Simulation summary

When the $\mathrm{V_{Zr}}^{0}$ defect (site 3 of 3) in monoclinic HfZr$_3$NbN$_5$ [No. 8] (30-atom supercell) is calculated with DFT-PBE, the density of states within about 0.4 eV of the Fermi level is 0.291 states/eV per atom.

We ran DFT-PBE on the (010) surface of CrF2 [P21/c] (11.6 Å film) and found that its net magnetic moment is 1.33 μB per atom.

We ran DFT-HSE06 on monoclinic In$_3$AlP$_3$As [No. 6] and found that its theoretical widest gap near the Fermi level is 1.701 eV and its theoretical gap between filled and empty levels is 1.701 eV.

We ran r2SCAN+D3(BJ) on WMoS2Se2 [Cm] and found that its volume is 19.1 Å³ per atom.

We ran HSE06@PBE on corundum-type In$_2$O$_3$ and found that its theoretical smallest direct gap is 2.918 eV. In experiments on In2O3 (bixbyite, Ia-3), the band gap is 2.9 eV (direct).

We ran DFT (LDA) on the (10$\bar{1}$0) rhombohedral MgZnO$_2$ surface [No. 166] (film thickness 3.5 Å) (remark: doubtful: it includes the strain energy of another functional's geometry) and found that its surface energy is 2.06 J/m².

We ran DFT-r2SCAN on the (11$\bar{2}$0) trigonal CdZn$_2$S$_2$Se surface [No. 156] (film thickness 5.9 Å) and found that its theoretical band gap is 2.45 eV.

We ran optB88-vdW on trigonal Pt$_2$SSe$_3$ [No. 156] and found that its density of states within about 0.4 eV of the Fermi level is 0.229 states/eV per atom.

When the (010) orthorhombic FeCoNi surface [No. 44] (film thickness 7.0 Å) is calculated with MACE-MPA-0 (machine-learned potential), the surface energy is 2.46 J/m².

We ran PBE+D3(BJ) on the (11$\bar{2}$0) trigonal ZnHgSSe surface [No. 156] (film thickness 4.1 Å) and found that its ionization potential is 5.98 eV.

We ran rSCAN on ZrNbSn4S6Se6 [P3m1] and found that its density of states within about 0.4 eV of the Fermi level is 0.138 states/eV per atom.

We ran DFT (LDA) on the $\mathrm{V_{Sn}}^{0}$ defect in Heusler TiFe$_2$Sn [No. 225] (32-atom supercell) and found that its density of states within about 0.4 eV of the Fermi level is 1.062 states/eV per atom, its spin polarisation near the Fermi level is -9.94 %, its net spin moment of the cell is 12.66 μB and its largest spin moment on one atom is 1.623 μB.

We ran DFT (LDA) on hexagonal Al$_2$B$_2$P$_3$N [No. 187] and found that its highest zone-centre vibration of the computed cell is 895.8 cm⁻¹.

When a (11$\bar{2}$0)-cut slab of TiTaC (~9 Å thick, outermost Ta replaced by Nb) is calculated with DFT-PBEsol, the mean distance to the nearest neighbour is 2.076 Å, the height between the outermost atoms is 7.523 Å and the distance from a replaced site to the nearest atom of the rest of the film is 2.012 Å.

We ran DFT-PBE on the (0001) hexagonal Sr$_3$CrN$_3$ surface [No. 176] (film thickness 5.3 Å) (remark: doubtful) and found that its ionization potential is 2.32 eV.

We ran DFT-PBE on the (10$\bar{1}$1) trigonal GeSb$_2$Te$_4$ surface (film thickness 3.7 Å) (remark: doubtful) and found that its density of states within about 0.2 eV of the Fermi level is 0.516 states/eV per atom.

When the (100) monoclinic Si$_5$C$_3$Ge$_2$ surface [No. 5] (film thickness 3.8 Å) is calculated with PET-MAD-S 1.6 (machine-learned potential) (remark: doubtful: the cells may differ in a second way, such as a distortion that only some of them made, so their differences needn't come from the stated change), the surface energy is 1.68 J/m².

When the (110) surface of NiSiAs [F-43m] (3.9 Å film) is calculated with PET-OMat-S (machine-learned potential), the surface energy is 0.67 J/m².

When a sheet of Ti2PbBiO6 [R3] (2 layers) is calculated with DFT-PBE, the density of states within about 0.2 eV of the Fermi level is 0.145 states/eV per atom.

When a neutral Sn-on-Si antisite in Sn2GeSi [R3m] (28-atom cell) is calculated with DFT-HSE06, the theoretical widest gap near the Fermi level is 0.604 eV and the theoretical gap between filled and empty levels is 0.604 eV.

When tetragonal TaWMo [No. 107] is calculated with DFT-PBEsol, the formation energy is -0.15 eV per atom.

When the (001) surface of rock-salt NbC [Fm-3m] (11.2 Å film) is calculated with WC, the density of states within about 0.2 eV of the Fermi level is 0.365 states/eV per atom.

We ran DFT-PBEsol on a (11$\bar{2}$0)-cut slab of MoB$_2$ (~11 Å thick, outermost Mo replaced by W) and found that its work function is 5.32 eV.

We ran rigid-ion Morse (force field) on tetragonal MgZn$_4$O$_5$ [No. 82] (remark: without LO-TO splitting) and found that its highest zone-center phonon frequency is 603 cm⁻¹.

We ran optB88-vdW on a neutral W vacancy (site 2 of 2) in TaW2MoS8 [P3m1] (36-atom cell) and found that its density of states within about 0.4 eV of the Fermi level is 0.222 states/eV per atom.

We ran DFT-PBE on the $\mathrm{V_{Nb}}^{0}$ defect in cubic Laves phase NbCr$_2$ (24-atom supercell) (remark: doubtful) and found that its density of states within about 0.4 eV of the Fermi level is 0.945 states/eV per atom.

We ran HSE06@PBE on the (10-10) surface of InGaAlAs3 [P63mc] (7.1 Å film) and found that its theoretical band gap is 1.65 eV.

We ran SevenNet-l3i5 (machine-learned potential) on the (100) orthorhombic Ga$_4$AlP$_5$ surface [No. 44] (film thickness 3.9 Å) and found that its surface energy is 0.62 J/m².

When the (11$\bar{2}$0) rhombohedral AuGaSTe surface [No. 160] (film thickness 4.3 Å) is calculated with DFT-PBE, the electron affinity is 3.71 eV.

We ran r2SCAN+D3(BJ) on the (001) surface of Au4Ag [Immm] (7.4 Å film) (remark: doubtful: it includes the strain energy of another functional's geometry) and found that its surface energy is 1.41 J/m².

When the (11$\bar{2}$0) rosiaite-type PbSb$_2$O$_6$ surface (film thickness 10.8 Å) is calculated with DFT-PBEsol, the electron affinity is 4.95 eV.

We ran DFT-r2SCAN on wurtzite-stannite Cu$_2$MnGeS$_4$ and found that its hole mass (harmonic mean over directions) is 0.493 m_e and its largest spin moment on one atom is 4.322 μB. Experiment gives it an ordered moment of 4.3 μB (for Mn, neutron diffraction).